Simulation summary

Task: estimate the r2SCAN+SOC result for InCu2AgSe4 (I-42m) (in the unit cell of AgCd2InSe4).
Answer: calculated energy gap 0.0 eV

Task: estimate the TPSSh result for HfSi2GeO8 (Cmm2).
Answer: calculated energy gap 4.0 eV

Task: estimate the HSE12s result for ordered Sc0.75Al0.25N (Pm-3m) (biaxial ε_∥ = +1.5%, (001) plane).
Answer: calculated energy gap 1.6 eV

Task: estimate the r2SCAN0 result for Sn2CdZnP2As2 (C2).
Answer: calculated energy gap 1.7 eV

Task: estimate the DFT (PBEsol) result for Na2MgZnSTe2 (Cm).
Answer: calculated energy gap 1.8 eV

When La3TaO7 (Cmcm) is measured, the band gap is 4.6 eV (orthorhombic weberite).
Q: What does RS-DDH give for weberite-type La3TaO7 (Cmcm)?
A: The calculated energy gap is 5.6 eV.

Q: What does hybrid DFT (HSE06) give for Hg3CdMgSe5 (R3m)?
A: The calculated energy gap is 0.6 eV.

In the lab, unstrained NbTe2 (C2/m) shows a band gap of 0 eV (a metal, no gap).
Q: What does HSE06+D3(BJ) give for 1T-niobium ditelluride (P-3m1) (-1.5% [1-100] uniaxial strain, lateral dimensions fixed)?
A: The calculated energy gap is 0.0 eV.

Q: What does hybrid DFT (HSE06) give for Y2ScAlO6 (R-3) (on the lattice of La2ScAlO6)?
A: The calculated energy gap is 6.0 eV.

When GeSe (Pnma) is measured, the band gap is 1.08 eV (powder, optical reflectance).
Task: estimate the SG4 result for cubic germanium selenide.
Answer: calculated energy gap 0.0 eV

Q: What does vdW-DF3-opt2 give for ZrRb2Cl2I4 (C2/m) (biaxial ε_∥ = +1.5%, (001) plane)?
A: The calculated energy gap is 2.0 eV.

Q: What does MGGAC give for V2TiCaO8 (I-4m2) (in the unit cell of CaZrV2O8)?
A: The calculated energy gap is 2.1 eV.

Q: What does hybrid DFT (HSE06) give for PdK2S2 (Cmc2_1)?
A: The calculated energy gap is 2.3 eV.

Task: estimate the hybrid DFT (HSE06) result for Sn3HfO8 (I-42m).
Answer: calculated energy gap 3.5 eV

Task: estimate the hybrid DFT (HSE06) result for Zn2HgCdSe4 (P-42m) (sheared by +4.5% between the [110] and [001] axes).
Answer: calculated energy gap 1.2 eV

Q: What does BEEF-vdW give for Mg6SeTe5 (R3) (biaxial ε_∥ = +3%, (10-10) plane)?
A: The calculated energy gap is 1.9 eV.